Simulation summary

Q: What does DFT-r2SCAN give for CaErMg2 (Fm-3m, cubic)?
A: The K_0 is 37 GPa.

Q: What does r2SCAN+rVV10 give for CsSiPTe (P-1, triclinic)?
A: The K_0 is 16 GPa.

Q: What does DFT-r2SCAN give for Mn8Al3B6 (Cmmm)?
A: The K_0 is 153 GPa.

Q: What does r2SCAN+rVV10 give for CsSrI3 (R-3)?
A: The K_0 is 8 GPa.

Q: What does DFT-r2SCAN give for Bi2ThO4Te (P4/mmm, tetragonal)?
A: The K_0 is 100 GPa.

Task: estimate the DFT-r2SCAN result for CaTi3N4 (C2/m, monoclinic).
Answer: K_0 212 GPa

Task: estimate the DFT-r2SCAN result for UTc3C (Pm-3m, cubic).
Answer: K_0 253 GPa

Q: What does r2SCAN+rVV10 give for Ba2NI (P-3m1, trigonal)?
A: The K_0 is 40 GPa.

Task: estimate the DFT-r2SCAN result for Li2BeO2 (Pbcn).
Answer: K_0 110 GPa

Task: estimate the r2SCAN+rVV10 result for PrPO4 (I41/a, tetragonal) (non-spin-polarized).
Answer: K_0 163 GPa

Task: estimate the DFT-r2SCAN result for La2ZnSnO6 (P21/c, monoclinic).
Answer: K_0 155 GPa

Q: What does DFT-r2SCAN give for cubic BaSnO3 (Pm-3m, cubic)?
A: The K_0 is 159 GPa.
When it is measured, the bulk modulus is 146 GPa (cubic, ceramic).

Q: What does DFT-r2SCAN give for ThAgSbO (P4/nmm, tetragonal)?
A: The K_0 is 101 GPa.

Q: What does r2SCAN+rVV10 give for CsSrPSeS3 (Pnma)?
A: The K_0 is 20 GPa.

Q: What does DFT-r2SCAN give for CaYCd2 (Fm-3m, cubic)?
A: The K_0 is 48 GPa.

Q: What does DFT-r2SCAN give for Rb3Ta3O6(BO3)2 (P-62m, hexagonal)?
A: The K_0 is 172 GPa.

Q: What does DFT-r2SCAN give for Li3NbS4 (I-42m, tetragonal)?
A: The K_0 is 31 GPa.

Q: What does r2SCAN+rVV10 give for Zn4SCl6 (F-43m)?
A: The K_0 is 26 GPa.

Task: estimate the r2SCAN+rVV10 result for ScI3Cl6 (R-3, rhombohedral).
Answer: K_0 18 GPa

Q: What does DFT-r2SCAN give for double perovskite Ba2MgWO6?
A: The K_0 is 136 GPa.
Measurements on it find a bulk modulus of 137 GPa (powder, high-pressure equation of state).

Task: estimate the r2SCAN+rVV10 result for KSbS2 (C2/c, monoclinic).
Answer: K_0 21 GPa

Q: What does r2SCAN+rVV10 give for Na2Li2SeS (P-6m2, hexagonal)?
A: The K_0 is 33 GPa.

Q: What does DFT-r2SCAN give for Li2TiF6 (P-31m, trigonal)?
A: The K_0 is 68 GPa.

Task: estimate the DFT-r2SCAN result for Yb2TlPb2 (Cmmm, orthorhombic).
Answer: K_0 43 GPa